According to r2SCAN+rVV10, ThIF3 (space group P21/m) has a compression modulus of 38 GPa. According to DFT (r2SCAN), MoFeB (space group Pnma) has a compression modulus of 259 GPa. According to DFT (PBE), CsCl-type iron rhodium has a compression modulus of 202 GPa. At the DFT (PBE) level, Ti<sub>2</sub>B<sub>2</sub>C (space group #166) shows a compression modulus of 248 GPa. According to DFT (r2SCAN), CaGd<sub>2</sub>N<sub>2</sub> (space group #129) has a compression modulus of 79 GPa. According to r2SCAN+rVV10, Pb<sub>25</sub>O<sub>42</sub> (space group #8) (treated as non-magnetic) has a compression modulus of 25 GPa. At the DFT (r2SCAN) level, EuPdSi (space group #198) shows a compression modulus of 81 GPa. At the r2SCAN+rVV10 level, stibiocolumbite (NbSbO<sub>4</sub>) shows a compression modulus of 84 GPa. According to DFT (PBE), TaNbC<sub>2</sub> (space group #166) has a compression modulus of 313 GPa. According to DFT (r2SCAN), Ti2VB4C (space group P3m1) has a compression modulus of 267 GPa. At the DFT (r2SCAN) level, TiSnTe (space group #129) shows a compression modulus of 85 GPa. According to DFT (r2SCAN), LaPt<sub>2</sub>Si<sub>2</sub> (space group #139) has a compression modulus of 149 GPa. According to DFT (r2SCAN), Ni<sub>2</sub>Ga<sub>3</sub>Bi (space group #164) (treated as non-magnetic) has a compression modulus of 52 GPa. According to DFT (r2SCAN), Ca<sub>3</sub>NiMn<sub>6</sub>O<sub>16</sub> (space group #8) has a compression modulus of 103 GPa. At the r2SCAN+U level, Cs<sub>2</sub>NaCeF<sub>6</sub> (space group #225) shows a compression modulus of 36 GPa. According to DFT (r2SCAN), aluminium orthoborate (space group #15) has a compression modulus of 233 GPa. When AlBO3 (R-3c) is measured, the bulk modulus is 207.2 GPa (synchrotron powder XRD in a diamond anvil cell at room temperature). According to DFT (r2SCAN), BaPd2As2 (space group P4/nmm) has a compression modulus of 85 GPa. At the r2SCAN+U level, double perovskite Ba<sub>2</sub>NiMoO<sub>6</sub> shows a compression modulus of 144 GPa. At the r2SCAN+rVV10 level, RbTl<sub>3</sub>PbS<sub>3</sub> (space group #11) shows a compression modulus of 22 GPa. At the DFT (r2SCAN) level, lithium metatitanate (space group #151) shows a compression modulus of 145 GPa. According to DFT (PBE), MgGa<sub>2</sub> (space group #194) has a compression modulus of 49 GPa. At the r2SCAN+rVV10 level, M-gadolinium orthoniobate shows a compression modulus of 151 GPa. Experimentally, it has a bulk modulus of 164 GPa (powder, high-pressure X-ray diffraction). According to r2SCAN+rVV10, NaIn<sub>5</sub>Se<sub>8</sub> (space group #216) has a compression modulus of 54 GPa. According to DFT (PBE), B2 Ir1 Os1 Y1 (space group Fdd2) has a compression modulus of 197 GPa. At the r2SCAN+rVV10 level, Rb<sub>2</sub>Cr<sub>3</sub>Mo<sub>3</sub>S<sub>6</sub> (space group #174) shows a compression modulus of 40 GPa. According to r2SCAN+rVV10, Sr4N2Cl5 (space group Immm) has a compression modulus of 41 GPa. According to DFT (r2SCAN), Gd<sub>2</sub>Ir<sub>3</sub>Pt (space group #166) has a compression modulus of 201 GPa. According to DFT (r2SCAN), ScCrTcRu (space group #216) has a compression modulus of 181 GPa. According to DFT (r2SCAN), YbNiIn<sub>2</sub> (space group #63) has a compression modulus of 74 GPa. According to DFT (r2SCAN), LaAuZn<sub>4</sub>Si<sub>2</sub> (space group #123) has a compression modulus of 94 GPa. According to DFT (r2SCAN), YFeSi2 (space group Cmcm) (no spin) has a compression modulus of 129 GPa. At the DFT (PBE) level, T′-neodymium copper oxide (space group #139) shows a compression modulus of 134 GPa.